CaZrSO<sub>6</sub> (space group P312, #149) / DFT (PBEsol) / mean atomic volume 12.0 Å³ per atom
Na<sub>2</sub>Hg<sub>2</sub>GeSn (space group P-6m2, #187) / r2SCAN meta-GGA / mean atomic volume 23.7 Å³ per atom
Sr<sub>2</sub>ScO<sub>3</sub>F (space group P4/nmm, #129) / DFT (PBEsol) / mean atomic volume 14.8 Å³ per atom
YTaBi<sub>2</sub>O<sub>8</sub> (space group Immm, #71) / DFT (PBEsol) / mean atomic volume 14.2 Å³ per atom
PtMoSe<sub>3</sub>Te (space group Pm, #6) / DFT-LDA / mean atomic volume 21.1 Å³ per atom
Ag<sub>6</sub>GeSO<sub>8</sub> (space group I4<sub>1</sub>/amd, #141), +1% biaxial strain in the (001) plane / r2SCAN meta-GGA / mean atomic volume 14.0 Å³ per atom [measured: unstrained Ag6GeSO8 (I41/amd): volume 14.42 Å³/atom (diffraction)]
ordered Mg<sub>0.5</sub>Zn<sub>0.5</sub>O (space group C2/m, #12), +1.5% biaxial strain in the (001) plane / DFT (PBEsol) / mean atomic volume 9.7 Å³ per atom
monoclinic NiCo<sub>2</sub>Se<sub>4</sub> / DFT (PBEsol) / mean atomic volume 15.6 Å³ per atom
AuBiO<sub>2</sub> (space group P6<sub>3</sub>/mmc, #194) / MACE-MPA-0 (machine-learned potential) / mean atomic volume 18.7 Å³ per atom
Cd<sub>4</sub>SSe<sub>2</sub>Te (space group R3m, #160) / r2SCAN meta-GGA / mean atomic volume 29.5 Å³ per atom
alpha-TeO2 (space group P41212) / HSE06 hybrid DFT / mean atomic volume 15.1 Å³ per atom [measured: volume 14.70 Å³/atom (diffraction)]
μ-Nb6Co7 (space group R-3m) / HSE06 hybrid DFT / mean atomic volume 14.4 Å³ per atom